Calculated properties

Q: What does HSE give for SrGaBO4 (I-4)?
A: The calculated E_g (direct) is 6.18 eV.

Task: estimate the r2SCAN+rVV10 result for orthorhombic Cs2PbAs2 (Ibam, orthorhombic).
Answer: average volume per atom 40.8 A^3/atom

Task: estimate the LDA result for orthorhombic FeB (iron monoboride) (Cmcm, orthorhombic).
Answer: average volume per atom 7.4 A^3/atom
In the lab, FeB (Pnma) shows a volume of 8.23 Å³/atom (300 K, diffraction).

Q: What does r2SCAN+U with spin-orbit coupling give for rhombohedral MoF3 (molybdenum trifluoride) (R-3c, rhombohedral)?
A: The weak FM moment per magnetic site is 0.325 μ_B and the spin canting angle is 6.49 degrees.